compound & experiment & method & cell volume per atom [Å3/atom] \\
\hline
α-ThSi2-type CaSi2 & CaSi2 (P-3m1): volume 22.25 Å³/atom (diffraction) & PBE & 20.8 \\